Calculated properties

Q: What does DFT (r2SCAN) give for Li$_4$VH$_4$ (space group No. 87) (remark: not the ground state)?
A: The largest spin moment on one atom is 1.772 μB.

Task: estimate the r2SCAN+rVV10 result for ScBiFe$_2$O$_6$ (space group No. 146) (FM ordering).
Answer: largest spin moment on one atom 3.846 μB

Q: What does DFT-LDA give for CdCl2-type NiCl$_2$ (space group No. 166) (-1.5% (0001) biaxial strain)?
A: The largest spin moment on one atom is 1.368 μB, the energy relative to the unstrained cell is 3.551 meV/atom and the mean in-plane stress, positive in tension is -2.173 GPa.
Measurements on unstrained NiCl2 (R-3m) find an ordered moment of 2.11 μB (for Ni).

Q: What does DFT (PBE) give for Li$_4$TaCo$_3$O$_8$ (space group No. 166)?
A: The largest spin moment on one atom is 2.704 μB.

Q: What does PBE+U give for Ba3CrNiO6 (space group R-3c)?
A: The largest spin moment on one atom is 2.060 μB.

Q: What does DFT (r2SCAN) give for SrSb$_2$Fe$_2$O$_7$ (space group No. 155)?
A: The largest spin moment on one atom is 3.930 μB.

Q: What does DFT (r2SCAN) give for CdFe$_2$O$_4$ (space group No. 141) (shear strain of +3% between the [110] and [001] directions)?
A: The largest spin moment on one atom is 4.081 μB, the energy relative to the unstrained cell is 2.364 meV/atom and the shear stress is 2.126 GPa.

Q: What does DFT (r2SCAN) give for Sr$_2$Mn$_3$O$_5$ (space group No. 12)?
A: The largest spin moment on one atom is 4.370 μB.

Q: What does PBE+U give for MnS2O6 (space group P21/c)?
A: The largest spin moment on one atom is 4.560 μB.

Task: estimate the PBE+U result for ScMnO$_3$ (space group No. 185).
Answer: largest spin moment on one atom 3.810 μB
Experimentally, it has an ordered moment of 4 μB (hexagonal, for Mn, 4.2 K, approximate).

Task: estimate the DFT (PBE) result for Cs$_2$MnS$_2$ (space group No. 72).
Answer: largest spin moment on one atom 4.692 μB

Q: What does DFT (PBEsol) give for CoBi$_2$FeO$_6$ (space group No. 12) (remark: doubtful)?
A: The largest spin moment on one atom is 2.656 μB.

Q: What does DFT (r2SCAN) give for ScAgMnO$_4$ (space group No. 26)?
A: The largest spin moment on one atom is 3.020 μB.

Q: What does DFT (PBE) give for Pr2TiAlO6 (space group R-3)?
A: The largest spin moment on one atom is 2.127 μB.

Task: estimate the DFT (r2SCAN) result for double perovskite BaLaMn$_2$O$_6$.
Answer: largest spin moment on one atom 3.400 μB

Q: What does DFT (PBEsol) give for rhombohedral AuCrS2 (space group R-3m) (remark: not the ground state)?
A: The largest spin moment on one atom is 2.644 μB.